We ran SevenNet-l3i5 (machine-learned potential) on trigonal Pt2Pd intermetallic (P-3m1) (remark: without LO-TO splitting) and found that its top zone-centre optical mode is 177 cm⁻¹.
When monoclinic ordered Ge0.75Si0.25 (C2/m) is calculated with MACE-MPA-0 (machine-learned potential) (remark: without LO-TO splitting), the top zone-centre optical mode is 409 cm⁻¹.
We ran PET-OMat-S (machine-learned potential) on trigonal ordered PbZnS1.5Se0.5 (P3m1) (remark: without LO-TO splitting) and found that its top zone-centre optical mode is 292 cm⁻¹.
When WMo (Cmmm) (-1.6% uniaxial strain along [001]) is calculated with PBE (remark: without LO-TO splitting), the top zone-centre optical mode is 252 cm⁻¹.
When MgSnN2 (R3m) (+1% uniaxial strain along [0001]) is calculated with PBE (remark: without LO-TO splitting), the top zone-centre optical mode is 642 cm⁻¹.
Experimentally, InGaP2 (alloy, F-43m) has a highest zone-centre phonon of 372 cm⁻¹ (infrared transmission). We ran PBE on CuAu-ordered InGaP2 (P-4m2) (remark: without LO-TO splitting) and found that its top zone-centre optical mode is 326 cm⁻¹.
We ran SevenNet-0 (machine-learned potential) on tetragonal ordered InP0.5Sb0.5 (P4/mmm) (remark: without LO-TO splitting) and found that its top zone-centre optical mode is 151 cm⁻¹.
As measured, unstrained CuCl (F-43m) has a highest zone-centre phonon of 166 cm⁻¹ (4.2 K, inelastic neutron scattering). When zinc-blende CuCl (-2% uniaxial strain along [001]) is calculated with PBEsol (remark: without LO-TO splitting), the top zone-centre optical mode is 172 cm⁻¹.
We ran PBEsol on half-Heusler MnNiSb (remark: without LO-TO splitting) and found that its top zone-centre optical mode is 241 cm⁻¹.
We ran PBEsol on tetragonal AgCuIn4 intermetallic (I422) (+3% uniaxial strain along [001]) (remark: without LO-TO splitting) and found that its top zone-centre optical mode is 172 cm⁻¹.
When trigonal beryllium cadmium oxide (BeCd3O4) (P3m1) is calculated with MACE-MPA-0+D3(BJ) (machine-learned potential) (remark: without LO-TO splitting), the top zone-centre optical mode is 918 cm⁻¹.
We ran SevenNet-l3i5 (machine-learned potential) on BaCaHf2O6 (P4/mmm) (remark: without LO-TO splitting) and found that its top zone-centre optical mode is 779 cm⁻¹.
When orthorhombic Ta2ZnPb intermetallic (Pmmm) is calculated with PET-OMat-S (machine-learned potential) (remark: without LO-TO splitting), the top zone-centre optical mode is 177 cm⁻¹.
When Mg4MoN4 (P-43m) is calculated with PET-OMat-S (machine-learned potential) (remark: without LO-TO splitting), the top zone-centre optical mode is 583 cm⁻¹.
We ran PBE on B2 VRu (Pm-3m) (remark: without LO-TO splitting) and found that its top zone-centre optical mode is 73 cm⁻¹.
When unstrained PbS (Fm-3m) is measured, the highest zone-centre phonon is 65.04 cm⁻¹ (300 K, zone-centre TO phonon). We ran PET-MAD-S 1.6 (machine-learned potential) on rock-salt PbS (+1.2% shear strain between [001] and [110]) (remark: without LO-TO splitting) and found that its top zone-centre optical mode is 76 cm⁻¹.
When tetragonal silver mercury nitride (AgHg2N) (P4/mmm) is calculated with PBEsol (remark: without LO-TO splitting), the top zone-centre optical mode is 540 cm⁻¹.
When Sr2HfMoN4 (C2/m) is calculated with SevenNet-l3i5 (machine-learned potential) (remark: without LO-TO splitting), the top zone-centre optical mode is 510 cm⁻¹.
In experiments on SiC (F-43m), the highest zone-centre phonon is 797.5 cm⁻¹ (3C (zinc blende), 292 K, FTIR reflectance). We ran PW91 on 3C-SiC (F-43m) (remark: without LO-TO splitting) and found that its top zone-centre optical mode is 774 cm⁻¹.
As measured, unstrained Al2O3 (corundum, R-3c) has a highest zone-centre phonon of 751 cm⁻¹ (ceramic, Raman backscattering). When rhombohedral aluminum oxide (Al2O3) (R3m) (-3% biaxial strain in the (0001) plane, other dimensions held) is calculated with PBE (remark: without LO-TO splitting), the top zone-centre optical mode is 948 cm⁻¹.
We ran PET-OMat-S (machine-learned potential) on monoclinic platinum arsenide (PtAs2) (C2/c) (remark: without LO-TO splitting) and found that its top zone-centre optical mode is 272 cm⁻¹.
We ran SevenNet-0 (machine-learned potential) on trigonal Co3Cu4Ga intermetallic (P3m1) (remark: without LO-TO splitting) and found that its top zone-centre optical mode is 255 cm⁻¹.
When cubic SrSnO3 is calculated with PBEsol (remark: without LO-TO splitting), the top zone-centre optical mode is 695 cm⁻¹.
When monoclinic lanthanum copper indium oxide (LaCu2InO4) (C2/m) (+2% biaxial strain in the (001) plane, other dimensions held) is calculated with SevenNet-0 (machine-learned potential) (remark: without LO-TO splitting), the top zone-centre optical mode is 608 cm⁻¹.